Computed values

NaLaCd₄P₄ in P2/m was studied in SevenNet-0 (machine-learned potential), where its formation energy per atom equals -0.51 eV per atom. ordered NaBr₀.₅Cl₀.₅ in P4/mmm was studied in DFT-PBEsol, where its formation energy per atom equals -1.76 eV per atom. Within DFT (LDA), Ca₂TiRuO₆ in P4/mmm is found to have a formation energy per atom of -2.79 eV per atom. When MgZn2 (P63/mmc) is measured, the formation enthalpy is -32.7 kJ/mol, or -0.113 eV/atom (298 K, tin solution calorimetry). C14 MgZn₂ was studied in DFT-PBEsol, where its formation energy per atom equals -0.14 eV per atom. Within DFT-PBEsol, Hf2RuNi in P4/mmm (remark: doubtful: it includes the strain energy of another functional's geometry) is found to have a formation energy per atom of -0.56 eV per atom. A sheet of 4Hc-TaSe₂ (1 ML) was studied in rev-vdW-DF2 (remark: doubtful: it includes the strain energy of another functional's geometry), where its formation energy per atom equals -0.74 eV per atom. MoSeTe in Pmn21 was studied in rVV10, where its formation energy per atom equals -0.33 eV per atom. LiAgSe in P21 was studied in DFT-PBEsol, where its formation energy per atom equals -0.61 eV per atom. Within rSCAN, In2NAs in Pmn21 (remark: doubtful: it includes the strain energy of another functional's geometry) is found to have a formation energy per atom of -0.05 eV per atom. Within PBEsol+D3(BJ)+SOC, ordered In₀.₇₅Ga₀.₂₅Sb in P4̄3m (remark: doubtful: it includes the strain energy of another functional's geometry) is found to have a formation energy per atom of 0.00 eV per atom. Within MACE-MPA-0 (machine-learned potential), Ag2CuSn in P21/m is found to have a formation energy per atom of 0.03 eV per atom. KNaTiO₃ in C2/c was studied in SevenNet-0 (machine-learned potential), where its formation energy per atom equals -2.49 eV per atom. ordered Mg₀.₅Zn₀.₅O in Pm was studied in MACE-MPA-0 (machine-learned potential), where its formation energy per atom equals -2.16 eV per atom. K₃Ag₆Nb₂PS₁₂ in I222 was studied in DFT-PBE, where its formation energy per atom equals -0.63 eV per atom. Within DFT (r2SCAN), ordered In₀.₈Ga₀.₂As in Imm2 is found to have a formation energy per atom of -0.40 eV per atom. Within DFT-PBE, ZrPbO₄ in I4₁/amd is found to have a formation energy per atom of -1.90 eV per atom. Experimentally, TaSi2 (P6222) has a formation enthalpy of -115.9 kJ/mol, or -0.4004 eV/atom (298 K). Within DFT-PBEsol, hexagonal TaSi₂ (remark: doubtful: it includes the strain energy of another functional's geometry) is found to have a formation energy per atom of -0.57 eV per atom. Within MACE-MPA-0 (machine-learned potential), Ga8P6AsSb in Cm is found to have a formation energy per atom of -0.36 eV per atom. ReSb₄ in P1̄ was studied in PET-OMAD-S (machine-learned potential), where its formation energy per atom equals 0.18 eV per atom. Within DFT-PBE, PbMg₂S₃O₁₂ in P6₃/m is found to have a formation energy per atom of -1.80 eV per atom. Within DFT (r2SCAN), Ga₃Al₃P₂As₄ in P3m1 (remark: doubtful: it includes the strain energy of another functional's geometry) is found to have a formation energy per atom of -0.56 eV per atom. Within DFT-PBEsol, TaWTi6C8 in P2/m is found to have a formation energy per atom of -0.81 eV per atom. ordered Hf₀.₅Zr₀.₅O₂ in P2₁/c was studied in MACE-MPA-0 (machine-learned potential), where its formation energy per atom equals -3.60 eV per atom. Within MACE-MPA-0 (machine-learned potential), a sheet of LaTe3 in Cmcm (1 layer) (remark: doubtful: it includes the strain energy of another functional's geometry) is found to have a formation energy per atom of -1.12 eV per atom.